Simulation summary

## FeSi (Pm-3m)
GGA-PBEsol results
mean Fermi velocity: 1.956 10⁵ m/s
energy relative to the P213 structure: 7.69 meV/atom

## PbSnBi2 (P3m1), in the PbGeBi2 lattice
GGA-PBE results
remark: doubtful
mean Fermi velocity: 6.593 10⁵ m/s

## Ti2SiSn (Pmmm), in the Ti2SiGe lattice
WC results
remark: doubtful
mean Fermi velocity: 3.682 10⁵ m/s

## CuScSbCl (R3m)
vdW-DF results
mean Fermi velocity: 5.384 10⁵ m/s

## PdTeSe (P3m1), +3% biaxial (0001) strain at constant perpendicular cell length
rSCAN results
remark: doubtful
mean Fermi velocity: 5.770 10⁵ m/s

## B2 AlIr (Pm-3m)
LDA results
mean Fermi velocity: 4.739 10⁵ m/s

## NiBNP (P-6m2), +2.4% biaxial (0001) strain at constant perpendicular cell length
rev-vdW-DF2 results
remark: doubtful
mean Fermi velocity: 2.747 10⁵ m/s

## NbRuMo2 (Fm-3m)
GGA-PBEsol results
remark: doubtful
mean Fermi velocity: 3.214 10⁵ m/s

## L11 NiCu (R-3m), +2% biaxial strain in the (0001) plane, other dimensions held
WC results
mean Fermi velocity: 3.306 10⁵ m/s
largest spin moment on one atom: 0.000 μB

## WNb2 (P-3m1), +1% biaxial (0001) strain at constant perpendicular cell length
GGA-PBEsol results
remark: doubtful
mean Fermi velocity: 4.842 10⁵ m/s

## L12 Ni3Pt
rVV10 results
remark: doubtful
mean Fermi velocity: 2.283 10⁵ m/s

## alpha-Mg, at 3 gigapascals
r²SCAN results
mean Fermi velocity: 10.05 10⁵ m/s
melting point: 1227 K
measured: Mg (P63/mmc) at ambient pressure: melting point = 648.8 °C

## TiCoAgAl (P4mm)
SCAN results
remark: doubtful
mean Fermi velocity: 2.642 10⁵ m/s

## AlZn (Pmma)
GGA-PBE results
remark: doubtful
mean Fermi velocity: 12.60 10⁵ m/s

## L12 Pt3Mn (Pm-3m)
GGA-PBEsol results
remark: doubtful
mean Fermi velocity: 3.845 10⁵ m/s

## RuGe (P6_3/mmc), NiAs-type before relaxation
GGA-PBE results
remark: doubtful
mean Fermi velocity: 1.910 10⁵ m/s

## Mg2CdPb (F-43m), in the Li2CdPb lattice
PBE+D3(BJ) results
remark: doubtful
mean Fermi velocity: 8.852 10⁵ m/s

## NiSe (P4_2/mmc), -1.5% [001] uniaxial strain
LDA+SOC results
mean Fermi velocity: 1.987 10⁵ m/s

## LaSnPb2 (P4/mmm)
r²SCAN results
remark: doubtful
mean Fermi velocity: 5.696 10⁵ m/s

## In2NSb (P3m1)
r²SCAN+D3(BJ) results
remark: doubtful
mean Fermi velocity: 4.796 10⁵ m/s

## NbC (P6_3/mmc)
GGA-PBE results
remark: doubtful
mean Fermi velocity: 4.443 10⁵ m/s

## MnTe (P6_3/mmc), +2.4% (0001) biaxial strain
LDA results
mean Fermi velocity: 3.019 10⁵ m/s
largest spin moment on one atom: 4.238 μB
energy relative to the unstrained cell: 6.757 meV/atom
mean in-plane stress, positive in tension: 2.045 GPa
measured: MnTe (P63/mmc): ordered moment = 4.62 μB (for Mn, at 2 K, by neutron diffraction, on a single crystal)

## CdSnSe2 (P4mm)
rVV10 results
mean Fermi velocity: 4.486 10⁵ m/s

## CuTlO2 (P4/mmm), at 12 GPa, started as P4/mmm
GGA-PBE results
mean Fermi velocity: 5.461 10⁵ m/s